V3GeO8 in Immm by r²SCAN => magnetic moment per atom 0.2 μB per atom
α-cristobalite GeO2 in P41212 by HSE => theoretical minimum direct band gap 5.347 eV, directionally averaged hole effective mass (harmonic mean) 2.651 m₀ [lab value: GeO2 (rutile, P42/mnm): band gap = 4.68 eV (10 K, optical absorption)]
UBa2P2O10 in C2/m by HISS => theoretical minimum direct band gap 5.589 eV
TiCoRuNb in F-43m by HSE (remark: not the ground state; doubtful: it includes the strain energy of another functional's geometry) => formation enthalpy -0.6 eV atom⁻¹
Ga2NiLu in Cmcm by SevenNet-l3i5 (machine-learned potential) => volume 17 Å^3/atom
CdHf4C2As in P-6m2 by r²SCAN => volume 17 Å^3/atom
Cd5PbSe4Te2 in P3m1 by LDA (remark: doubtful: it includes the strain energy of another functional's geometry) => formation enthalpy -0.4 eV atom⁻¹
Cd2Zn2Se3Te in C2, +1% biaxial strain in the (001) plane by evGW0@r2SCAN => theoretical minimum direct band gap 1.736 eV